Simulation summary

* Rb15Ag8Tb8CuCl48 (space group Fmm2): r2SCAN+rVV10 cell volume per atom 29.4 Å3/atom
* As2 Ga4 Mg1 S4 (space group I-42d): r2SCAN+rVV10 shear modulus 31 GPa, Young's modulus (Y) 77 GPa
* As1 Rh2 Sn1 (space group P21): r2SCAN+rVV10 enthalpy of formation -0.36 eV atom⁻¹
* Co2 Nb2 Ni1 Si3 Ti1(100) slab (space group Pnma), spin polarization neglected: r2SCAN surface energy 2.99 J m-2
* Ho3 Rh2 Si3 (space group Cmcm): r2SCAN mean E_vac for a set of vacancies 1.84 eV
* W5As4 (space group I4/m): PBEsol ρ 13.53 g/cm3, ΔE vs. competing phases 20 meV per atom, density of states at the Fermi level 0.37 per eV per atom
* Ba4 O16 Te1 W3 (space group P-4): r2SCAN ρ 6.08 g/cm3, ΔE vs. competing phases 14 meV per atom, atomization energy per atom 5.95 eV atom⁻¹
* ZnTeO4 (space group Pbcn), (110) surface: r2SCAN+rVV10 ionisation energy I at the semilocal level 7.45 eV, electron affinity at the semilocal level 6.16 eV
* monoclinic Y2O3: r2SCAN bulk modulus B 154 GPa [experiment: bulk modulus 155 GPa (powder, pressure-volume equation of state)]
* ScTaN (space group P4/nmm): r2SCAN bulk modulus B 203 GPa
* As1 S1 Ta8(001) slab (space group Pmma): r2SCAN work function Φ 4.43 eV
* B2 Dy1 Ru1 (space group Pnma): r2SCAN (remark: 4f moments left out) net magnetization 0.00 Bohr magnetons per atom
* CaFe2O4-type MgAl2O4, interstitial fluorine: the study of a defect (r2SCAN, against HSE06's band edges) defect formation energy at mid-gap under the most favorable growth conditions 3.33 eV, formation energy of interstitial F at mid-gap, referenced to elemental F 0.00 eV
* Al13 Hf2 Na1 Si1 Ta2 (space group P4/nmm): PBEsol shear modulus 76 GPa, Young's modulus (Y) 180 GPa
* Co2 Mg4 P6 Rh5 (space group I4/mmm): r2SCAN bulk modulus B 167 GPa
* Cs2 Hg1 S4 Sn1 (space group Pbca): r2SCAN+rVV10 ρ 4.38 g/cm3, ΔE vs. competing phases 53 meV per atom, atomization energy per atom 3.14 eV atom⁻¹
* Mg1 O6 Ti8(102) slab (space group P2/m): r2SCAN surface energy 1.44 J m-2
* LaNi (space group Cmcm), (010) surface, no spin: r2SCAN work function Φ 2.32 eV
* Ca2ErTaO6 (space group R3): r2SCAN high-frequency relative permittivity 3.75, minimum optical phonon frequency at q = 0 122 1/cm, frequency of the highest optical mode at the Γ point (LO–TO splitting included) 742 1/cm
* Ge2 Nb1 (space group I4/mmm), spin polarization neglected: r2SCAN cell volume per atom 16.3 Å3/atom
* PdInSb (space group F-43m), interstitial H: r2SCAN H–host binding energy for a single guest atom -1.15 eV, relaxation volume Ω_rel of an interstitial hydrogen atom 10.7 Å³, Δμ_tot of the cell upon incorporation of a single H atom 0.00 μ_B
* Li11(PO4)4 (space group P21/m): r2SCAN cell volume per atom 10.2 Å3/atom
* Co4 Cu1 Ga3 Ni4 O16(001) slab (space group P-4m2), slab: large: r2SCAN ΔE_OH* (r2SCAN) 0.60 eV, ΔE_OOH* (r2SCAN) 3.49 eV, OH adsorption energy minus OOH adsorption energy with the r2SCAN meta-GGA functional -2.88 eV
* Be2 O3 Sr2 Te1 (space group P-6): HSE06 enthalpy of formation -2.60 eV atom⁻¹
* Bi12 Mn1 O20 (space group I222): r2SCAN (remark: the magnetic order is undecided) maximum local moment m_max 2.28 μ_B, μ_0M_s 0.07 T, magnetic energy difference ΔE = E_other − EFM (lowest-energy other order) 0.0 meV per magnetic atom
* Ga16 Sb1 Y7 (space group Cm): r2SCAN ρ 6.04 g/cm3, ΔE vs. competing phases 94 meV per atom, atomization energy per atom 3.81 eV atom⁻¹, density of states at the Fermi level 0.31 per eV per atom
* Cu1 Nb3 Rb6 Te12 Zn1 (space group P-1): r2SCAN+rVV10 cell volume per atom 38.2 Å3/atom
* Ni1 Si3 Y2 (space group Fddd): r2SCAN net magnetization 0.00 Bohr magnetons per atom
* AuCu3-type HoGa3(221) slab: r2SCAN surface energy 0.94 J m-2
* Mg13 Ni4 O18 V1 (space group P4/nmm): r2SCAN+U cell volume per atom 9.3 Å3/atom
* Ba1 Cu1 Sc1 Te3(130) slab (space group Cmcm), against: TiO2: band alignment (HSE06, as a correction to r2SCAN+rVV10) (remark: about 0.9 eV more on a face of like energy) HSE06 hole injection barrier from rutile TiO2 -4.21 eV, lower of the electron and hole barriers from rutile TiO2 at the HSE06 level -4.21 eV
* Ga1 Pd3(30-31) slab (space group P63/mmc): r2SCAN work function Φ 4.78 eV